First-principles data

According to HSE06@PBE, monoclinic PbTeO3 (P2_1/m) has a calculated band gap of 3.44 eV.

According to PW91, tetragonal ZnSnO2 (P4mm) (P = 2 GPa) has a calculated band gap of 1.15 eV.

According to RPBE, a sheet of WTaS3Se (in-plane uniaxial ε = +2%, ⊥ shortest lattice translation) has a calculated band gap of 0.00 eV.

At the DFT (LDA) level, rhombohedral SbNiO3 (R3c) (remark: not the ground state) shows a calculated band gap of 0.00 eV.

In experiments on unstrained Ga2PAs (alloy, F-43m), the band gap is 2.0 eV (300 K). According to DFT-PBEsol, CuPt-ordered Ga2PAs (R3m) (in the Al2PAs lattice) has a calculated band gap of 0.86 eV.

When unstrained TiN (rock-salt (B1), Fm-3m) is measured, the band gap is 0 eV (a metal, no gap). At the optB88-vdW level, rock-salt TiN (ε_[111] = +1.5%, uniaxial) shows a calculated band gap of 0.00 eV.

According to DFT-PBEsol, trigonal AlInCu2O4 (P-3m1) has a calculated band gap of 0.68 eV.

According to DFT-PBE, orthorhombic SnIn2O5 (Pnma) has a calculated band gap of 1.06 eV.

In the lab, HfN (Fm-3m) shows a band gap of 0 eV (a metal, no gap). According to RPBE, hexagonal HfN (P6_3/mmc) (starting model isostructural with NiAs) has a calculated band gap of 0.00 eV.

At the DFT-HSE06 level, AuVO2 (R-3m) (spins ferromagnetic) shows a calculated band gap of 0.00 eV.

At the DFT-PBE level, tetragonal TlAlCdTe4 (I-4) (in the CdAlInTe4 lattice) shows a calculated band gap of 0.48 eV.

According to HSE06@PBE, trigonal LuLa5O9 (P3m1) has a calculated band gap of 5.81 eV.